First-principles data

compound	space group	expt.	theory	volume [Å³/atom]
GaNb3	Pmmn	GaNb3 (Pm-3n): volume = 17.21 Å³/atom (diffraction)	PBEsol	16.9